Computed values

| compound | space group | case | functional | volume [Å³ per atom] | measured |
|---|---|---|---|---|---|
| MnMo₂W | Imm2 | - | r²SCAN+rVV10 | 14.4 | - |
| In3Ga2AlP2As4 | P1 | - | HSE06 | 24.6 | - |
| As₂BaCs₄Sb₂Sr₃ | Fmm2 | - | r2SCAN | 46.1 | - |
| NScZr | P-6m2 | - | PET-OMat-S (machine-learned potential) | 16.0 | - |
| Hf4C2AsSe | P-6m2 | - | BEEF-vdW | 16.0 | - |
| Au2InPd2Sb | P-4m2 | - | HISS | 20.7 | - |
| BiAlO3 | R-3 | - | LDA | 13.4 | - |
| rutile O₂Sn | P4₂/mnm | biaxially strained by -3.6% in the (100) plane | r²SCAN0 | 11.4 | unstrained O2Sn (P42/mnm): volume = 11.92 Å³/atom (diffraction) |
| Zr4CSb2P | P-3m1 | - | PET-OMat-S (machine-learned potential) | 19.7 | - |
| Co₈Pd | I4/mmm | biaxially strained by +3% in the (001) plane | MEAM (force field) | 11.9 | - |
| WC-type MoP | - | - | rev-vdW-DF2 | 14.4 | volume = 14.35 Å³/atom (diffraction) |
| luzonite-type InGa3P4 | P-43m | - | r2SCAN | 21.6 | - |